crystal & space group & case & theory & result & experimental value \\
\hline
KPaGeO₅ & C2/c & - & r2SCAN + SOC & valence spin splitting 0.00 meV; valence spin splitting coefficient α 0.00 eV Å; conduction spin splitting 0.00 meV; conduction spin splitting coefficient α 0.00 eV Å & - \\
MnPd12Pt3 & P4/mmm & - & r2SCAN & volume 15.0 Å³/atom & - \\
Sc₂TiNi₂ & P4/mbm & - & r2SCAN & electrons per atom (filled shells, Sc 3d) 1.8; band centre from the Fermi level (filled shells, Sc 3d) -1.68 eV; electrons per atom (filled shells, Ti 3d) 3.0; band centre from the Fermi level (filled shells, Ti 3d) -1.63 eV; electrons per atom (filled shells, Ni 3d) 8.8; band centre from the Fermi level (filled shells, Ni 3d) -2.34 eV & - \\
LaNiCuAl₂ & P4/nmm & - & r2SCAN & interband ε2 (3 eV) 10; interband ε2 (5 eV) 8.6 & - \\
Mn2Fe2IrPtAl2 & P-4m2 & 193Ir Mössbauer spectrum & r2SCAN & isomer shift against Ir metal (Ir) 0.54 mm/s & - \\
AgZnF₆ & R3̄ & - & r2SCAN + SOC & orbital moments (spins along [0.81 1 0.23], Ag) 0.010 μB; orbital moments (spins along [0.81 1 0.23], F) 0.001 μB; orbital moments (spins along [1 0.23 −0.26], Ag) 0.073 μB; orbital moments (spins along [1 0.23 −0.26], F) -0.003 μB & - \\
La₃Au₂Zn₉ & Immm & - & r2SCAN & states at Fermi level with spin-orbit coupling 0.56 per eV per atom & - \\
TaVPd₆ & P4/mmm & - & r2SCAN & states at the Fermi level per eV per atom of its element (Ta 5d) 0.51; states at the Fermi level per eV per atom of its element (V 3d) 1.02; states at the Fermi level per eV per atom of its element (Pd 4d) 0.11 & - \\
C₁₆H₁₆FNO₃ & P2₁ & - & r2SCAN+rVV10 shifted to the HSE06 gap & refractive index at long wavelengths 1.80; electronic permittivity 3.25; refractive index at 589 nm 1.90; birefringence at long wavelengths 0.357; birefringence at 589 nm 0.474; Abbe number 9.1 & - \\
NpMoO₄(OH)₂ & P1̄ & - & r2SCAN+U & energy above hull 91 meV/atom; density 6.33 g/cm³ & - \\
Na₂YNpSe₄ & P2/m & - & r2SCAN+rVV10 shifted to the HSE06 gap & theoretical onset above band gap 0.02 eV; onset of direct absorption at 10 per μm 2.48 eV; direct absorption at 589 nm 4.2 per μm; efficiency of an ideal solar cell 0.5 μm thick by direct absorption 29.1 % & - \\
Ca₄La₂Bi₃O₂ & I4/mmm & - & r2SCAN+rVV10 & shear modulus 34.5 GPa; Young's modulus 85.4 GPa; Poisson ratio 0.24; density 6.20 g/cm³; hydrostatic bulk modulus 54.6 GPa; universal anisotropy index 0.73 & - \\
InSnAsSe & P3m1 & - & r2SCAN+rVV10 shifted to the HSE06 gap & refractive index at long wavelengths 3.40; electronic permittivity 11.6; refractive index at 589 nm 3.83; birefringence at long wavelengths 0.341; birefringence at 589 nm 0.168; onset of direct absorption at 1 per μm 0.61 eV & - \\
ZrTiPd & I4mm & - & r2SCAN & reflectance (450 nm) 63 %; reflectance (550 nm) 65 %; reflectance (633 nm) 65 %; reflectance (650 nm) 66 % & - \\
BaAgSb & I4₁md & - & HSE06 & theoretical least direct gap 0.81 eV; theoretical band gap with spin-orbit coupling 0.68 eV; theoretical least direct gap with spin-orbit coupling 0.79 eV & - \\
Ca₂Ni₄SnSb₃ & P4̄m2 & - & r2SCAN & reflectance (450 nm) 34 %; reflectance (550 nm) 40 %; reflectance (633 nm) 48 %; reflectance (650 nm) 49 % & - \\
Rb2RhCl2F4 & I4/mmm & - & r2SCAN & volume 20.8 Å³/atom & - \\
Zn₂SnTe₄ & P4̄2m & - & HSE06 & theoretical least direct gap 0.36 eV; theoretical band gap with spin-orbit coupling 0.17 eV; theoretical least direct gap with spin-orbit coupling 0.17 eV & - \\
K2BaCdBiSb & Pmc21 & - & r2SCAN+rVV10 & mean Bader charge (K) 0.72 e; mean Bader charge (Ba) 1.27 e; mean Bader charge (Cd) 0.10 e; mean Bader charge (Bi) -1.35 e; mean Bader charge (Sb) -1.47 e & - \\
MgAu2F8 & I-4 & - & r2SCAN & electrons per atom (filled shells, Au 5d) 8.6; band centre from the valence band top (filled shells, Au 5d) -2.74 eV; electrons per atom (filled shells, F 2p) 5.6; band centre from the valence band top (filled shells, F 2p) -2.80 eV & - \\
Pd₆AuTe & Fm3̄m & - & r2SCAN & states at the Fermi level 0.84 per eV per atom & - \\
ordered LiSn₀.₅Ge₀.₅Se₂ & Cm & - & r2SCAN + SOC & r2SCAN gap with the coupling 1.66 eV & - \\
Fr2AuAsCl6 & Fm-3m & - & r2SCAN+rVV10 & field gradient Vzz (Fr) 0.00 ×10²¹ V/m²; field gradient Vzz (As) 0.00 ×10²¹ V/m²; field gradient Vzz (Au) 0.00 ×10²¹ V/m²; field gradient Vzz (Cl) 19.3 ×10²¹ V/m²; field gradient's asymmetry (Cl) 0.00; quadrupole coupling size (Cl) 38.2 MHz & - \\
Rb₃Cu₂CdCl₉ & P3̄m1 & - & HSE06 & sizes of the largest moments within atomic spheres (Cu) 0.69 μB & - \\
BaAu₅Ga₃ & Cmcm & - & r2SCAN & states at the Fermi level 0.34 per eV per atom & - \\
Rb₃AgMo₂O₈ & P3̄m1 & - & r2SCAN & electrons per atom (filled shells, Rb 4p) 6.0; band centre from the valence band top (filled shells, Rb 4p) -9.35 eV; electrons per atom (filled shells, Ag 4d) 9.9; band centre from the valence band top (filled shells, Ag 4d) -0.99 eV; electrons per atom (filled shells, Mo 4d) 3.5; band centre from the valence band top (filled shells, Mo 4d) -4.22 eV & - \\
Ti2MoCo & P4/mmm & - & r2SCAN & mean interband ε2 from 800 to 2500 nm 36 & - \\
Rb₂FeBr₄ & P1̄ & - & r2SCAN+U+rVV10 & electrons per atom (filled shells, Rb 4p) 6.0; band centre from the valence band top (filled shells, Rb 4p) -9.95 eV; electrons per atom (filled shells, Fe 3d) 6.2; band centre from the valence band top (filled shells, Fe 3d) -3.69 eV; electrons per atom (filled shells, Br 4p) 5.7; band centre from the valence band top (filled shells, Br 4p) -1.93 eV & - \\
TiSnSb & Fddd & - & r2SCAN & electrons per atom (filled shells, Sb 5s) 1.7; band centre from the Fermi level (filled shells, Sb 5s) -9.22 eV; electrons per atom (filled shells, Sb 5p) 3.4; band centre from the Fermi level (filled shells, Sb 5p) -2.95 eV & - \\
titanium trialuminide & P6₃/mmc & - & r2SCAN & field gradient Vzz (Ti) -0.07 ×10²¹ V/m²; field gradient's asymmetry (Ti) 0.00; quadrupole coupling size (Ti) 0.421 MHz; highest NQR line (Ti) 0.090 MHz; field gradient Vzz (Al) -1.07 ×10²¹ V/m²; field gradient's asymmetry (Al) 0.31 & TiAl3 (I4/mmm): quadrupole coupling = 14.39 MHz (for Ti, for ⁴⁹Ti, at room temperature, by nuclear magnetic resonance) \\
Sr₂Pt₄Al₃Sn & P4̄m2 & - & r2SCAN & mean Bader charge (Sr) 1.43 e; mean Bader charge (Pt) -2.18 e; mean Bader charge (Al) 1.80 e; mean Bader charge (Sn) 0.46 e & - \\
LiTlSnF4 & P21/m & - & r2SCAN & volume 17.0 Å³/atom & - \\